First-principles data

Compound	Space group	Case	Method	Remark	Result	measured
TiCu₇Au₂	C2/m, #12	-	r²SCAN	-	volume 13.2 Å³ per atom	-
Nb₄SnC₂P	P-6m2, #187	-	r²SCAN	-	electronic density of states near the Fermi level (within about 0.4 eV) 0.415 states/eV per atom	-
K2TaNbO6	Cm	neutral O vacancy (site 2 of 4), 30-atom cell	r2SCAN+D3(BJ)	-	computed largest energy gap near the Fermi level 2.228 eV; computed energy of the lowest unoccupied state relative to the highest occupied state 0.000 eV	undoped KTa0.5Nb0.5O3 (alloy): band gap 3.6 eV
Ca₃HfZr₂N₆	C2/m, #12	(100) surface, 14.1 Å thick	PBEsol	-	conduction band minimum below the vacuum level 2.88 eV	-
Ti₃Ru	P4/mmm, #123	-	MS1	-	electronic density of states near the Fermi level (within about 0.4 eV) 1.102 states/eV per atom	-
AcHO₂	P2₁/m, #11	(100) surface, 8.7 Å thick	HSE06	-	E_surf 0.47 J/m2	-
Nb₂Co₅Ir	I4/mmm, #139	-	BEEF-vdW	-	formation energy from the elements -0.21 eV atom⁻¹	-
InAl5AsSb5	P3m1	Pb substituting for Al (site 1 of 5), 1 in 20	r²SCAN	doubtful: the moment doesn't fit the electron count, so bands are partly filled on this k-mesh	net spin magnetization integrated over the cell 0.556 μ_B; largest local spin magnetic moment μ_spin 0.056 μ_B	-
L12 TiPt₃	Pm-3m, #221	(311) surface, 7.1 Å thick	LDA	-	work function φ 5.25 eV	TiPt3 (Pm-3m): work function 5.02 eV (single crystal, (111) face, ultraviolet photoelectron spectroscopy)
RuCo₂CuAl₄	I4/mmm, #139	-	PBEsol	-	computed E_g 0.00 eV	-
InGa₂As₂Sb	Cm, #8	(010) surface, 8.4 Å thick	HSE06	-	valence band maximum below the vacuum level 5.23 eV	-
CaBi2TiO6	R3	Sn substituting for Bi (3-fold site), 1 in 6	r2SCAN+rVV10	doubtful: it includes the strain energy of another functional's geometry	substitution energy E_sub 0.33 eV	-